First-principles data

Within HSE, GeI2Y2 (P-3m1) is found to have a theoretical band gap of 0.55 eV.
Within r²SCAN, H2HfLu2O4 (P-3m1) is found to have a theoretical band gap of 3.08 eV.
NaMgF3 (Pm-3m) was studied in r²SCAN0, where its theoretical band gap equals 9.80 eV.
Within HSE, Au3H4P3 (C2/c) is found to have a theoretical band gap of 2.62 eV.
La2MgZn2 (P4/mbm) was studied in r²SCAN, where its theoretical band gap equals 0.00 eV.
RbSnIO6 (P312) was studied in GGA-PBE, where its theoretical band gap equals 2.22 eV.
Within r²SCANh, WMoF6 (P4/mmm) is found to have a theoretical band gap of 2.72 eV.
Within r²SCAN+U, K3Mn2F7 (I4/mmm) is found to have a theoretical band gap of 3.95 eV.
Within HSE, KGe2I5 (I4/mcm) is found to have a theoretical band gap of 1.74 eV.
Within r²SCANh, CdO2Pd (Pmna) is found to have a theoretical band gap of 2.06 eV.
Within HSE, B3P (R-3m) is found to have a theoretical band gap of 4.24 eV.
AlRh2Ti (I4/mmm) was studied in r²SCAN, where its theoretical band gap equals 0.00 eV.
Within HSEsol, SnTe (Pnma) is found to have a theoretical band gap of 0.35 eV. Experimentally, SnTe (Fm-3m) has a band gap of 0.2 eV.
Within HSE, CsSrAs (P4/nmm) is found to have a theoretical band gap of 1.72 eV.
IrOsSi2Th (P4/nmm) was studied in r²SCAN, where its theoretical band gap equals 0.00 eV.
Na2(HSO4)2·H2O (P1) was studied in HSE, where its theoretical band gap equals 7.39 eV.
α-ZnC2O4·2H2O was studied in r²SCAN+rVV10, where its theoretical band gap equals 3.51 eV.
Br5NbS2Sc (C2/m) was studied in HSE, where its theoretical band gap equals 2.50 eV.
FeMn2Si (F-43m) was studied in GGA-PBE, where its theoretical band gap equals 0.00 eV.
Within HSE, BBaNaO3 (C2/m) is found to have a theoretical band gap of 5.53 eV.
Within HSE, YbSbO4 (I41md) is found to have a theoretical band gap of 2.76 eV.
Within DD-r²SCANH, Na2S2O7 (C2) is found to have a theoretical band gap of 10.16 eV.
Within HSE, ISbSr2 (I41/amd) is found to have a theoretical band gap of 1.50 eV.
BBaF2GaO3 (P63/m) was studied in r²SCAN+rVV10, where its theoretical band gap equals 6.06 eV.